DFT results

When Cd2HgBe2S5 [R3m] is calculated with MACE-MPA-0 (machine-learned potential), the elastic constant C44 is 15.57 GPa, the Poisson's ratio (Hill average) is 0.356, the longitudinal speed of sound in a polycrystal is 4.255 km/s, the transverse speed of sound in a polycrystal is 2.011 km/s and the elastic Debye temperature is 242.5 K.
We ran DFT (r2SCAN) on monoclinic Cr₂MoRh₆Pt₃ [C2/m] and found that its formation energy is -0.3 eV per atom.
When rhombohedral Sn₄SSeTe₂ [R3m] (P = 3 GPa) is calculated with DFT (PBEsol), the lowest optical phonon at the zone centre (negative if imaginary) is 52.12 cm⁻¹.
When rhombohedral RbBrF₆ [R-3m] ((10-10) biaxial strain, ε = +3%) is calculated with WC, the volume is 17 Å³ per atom.
We ran DFT (PBEsol) on tetragonal TiRhPtAl [I-4m2] and found that its lowest optical phonon at the zone centre (negative if imaginary) is 100.5 cm⁻¹.
When InGeS3 [C2/m] (-1% biaxial strain in the (001) plane) is calculated with r2SCAN+D3(BJ), the longest distance from S to its first shell of neighbours is 2.258 Å and the strain normal to the (001) plane is 1.309 %.
When Cu4SeO [P-43m] is calculated with vdW-DF3-opt1, the volume is 17 Å³ per atom.
We ran DFT (r2SCAN) on rhombohedral NiSnF₆ [R-3] (-3% strain applied along the [0001] axis) and found that its net magnetic moment is 0.2 μB per atom.
When BaPt4Zn [F-43m] is calculated with DFT (PBEsol), the density of states within about 0.2 eV of the Fermi level is 0.701 states/eV per atom.
When monoclinic IrCuAl₄ [C2/m] is calculated with DFT (r2SCAN), the resistivity at 300 K is 17 μΩ cm.
When triclinic ZnSbSe₂S [P-1] is calculated with rVV10 (remark: without LO-TO splitting), the highest zone-center phonon frequency is 324 cm⁻¹.
When tetragonal CoAl₃ [P4/mmm] is calculated with DFT (r2SCAN), the calculated band gap is 0.0 eV.
When trigonal TiVN [P3m1] is calculated with MACE-MPA-0 (machine-learned potential), the lowest optical phonon at the zone centre (negative if imaginary) is 118.2 cm⁻¹.
When orthorhombic VPd [Pmma] (uniaxial [100] strain of +1.5%, laterally clamped) is calculated with DFT (r2SCAN), the calculated band gap is 0.0 eV.
When hexagonal RbY₂TlS₄ [P-6m2] is calculated with DFT (r2SCAN), the density is 4.621 g/cm³, the mean distance to the nearest neighbour is 2.892 Å, the lattice constant a is 4.036 Å, the lattice constant c is 15.18 Å and the mean distance from the S site to its 3 nearest neighbours is 2.762 Å.
We ran DFT (r2SCAN) on cubic Ta₆AgSn [Pm-3] (remark: doubtful: the average over energy may be far from the value at the Fermi level itself, and can even change the other way) and found that its density of states within about 0.2 eV of the Fermi level is 1.345 states/eV per atom.
We ran DFT (LDA) on tetragonal MgTi₂Rh [P4mm] (P = 6 GPa) and found that its volume is 15 Å³ per atom.
We ran hybrid DFT (HSE06) on trigonal MgHgZn₂Te₄ [P3m1] ((0001) biaxial strain, ε = -3%) and found that its calculated smallest direct gap is 1.258 eV, its energy relative to the unstrained cell is 15.32 meV/atom and its mean in-plane stress, positive in tension is -2.665 GPa.
When trigonal In₃Ga₅Se₅S₃ [P3m1] is calculated with rVV10 (remark: without LO-TO splitting), the highest zone-center phonon frequency is 294 cm⁻¹.
We ran SevenNet-0 (machine-learned potential) on monoclinic MgZn₂Ge₃As₆ [C2] and found that its volume is 24 Å³ per atom.
We ran SCAN+rVV10 on tetragonal MgPt₂In [I4/mmm] and found that its volume is 16 Å³ per atom.
When ZrPdNiSn [F-43m] is calculated with hybrid DFT (HSE06), the calculated band gap is 0.0 eV.
We ran DFT (PBEsol) on hexagonal MoNi₃ [P6₃/mmc] and found that its volume is 11 Å³ per atom. In the lab, MoNi3 (Pmmn) shows a volume of 11.90 Å³/atom (diffraction).
We ran DFT (r2SCAN) on Ca3Pd6Sn2Pb [C2/m] and found that its density of states within about 0.4 eV of the Fermi level is 0.460 states/eV per atom, its shear modulus (Hill average) is 28.27 GPa, its Young's modulus (Hill average) is 71.20 GPa, its highest zone-centre vibration of the computed cell is 221.2 cm⁻¹, its energy of mixing from CaPd2Sn and CaPd2Pb in the R-3m structure is 5.086 meV/atom and its Poisson's ratio (Hill average) is 0.259.
We ran SCAN on Sc3NiAu2 [P4/mmm] (remark: doubtful: it includes the strain energy of another functional's geometry) and found that its formation energy is -0.9 eV per atom.
When trigonal SrAu₂AgZn₂ [P-3m1] is calculated with WC, the formation energy is -0.4 eV per atom.
When wurtzite MgSe [P6₃mc] ((11-20) biaxial strain, ε = +2.4%) is calculated with PET-OMat-S (machine-learned potential), the energy relative to the unstrained cell is 6.655 meV/atom and the mean in-plane stress, positive in tension is 1.667 GPa.
When Y3As2Bi [P-3m1] is calculated with r2SCAN+D3(BJ)-ATM, the formation energy is -1.6 eV per atom.
When tetragonal Hf₃LiAl₂ [P4/mmm] is calculated with vdW-DF3-opt1, the density of states within about 0.2 eV of the Fermi level is 0.757 states/eV per atom, the shear modulus (Hill average) is 35.23 GPa, the Young's modulus (Hill average) is 91.31 GPa, the elastic constant C11 is 143.7 GPa, the elastic constant C12 is 75.61 GPa and the elastic constant C13 is 50.38 GPa.
When In3Ga4P4As3 [R3m] (on the lattice of In3Al4P4As3) is calculated with DFT (r2SCAN), the calculated band gap is 0.4 eV.
When Mn2Fe2Ni [I4mm] (+1% uniaxial strain along [001]) is calculated with DFT (r2SCAN), the net magnetic moment is 2.8 μB per atom.
When cubic Au₂Al [Fm-3m] is calculated with DFT (r2SCAN), the resistivity at 300 K is 6 μΩ cm. Experiment gives Au2Al (phase not stated) a resistivity of 13.1 μΩ cm.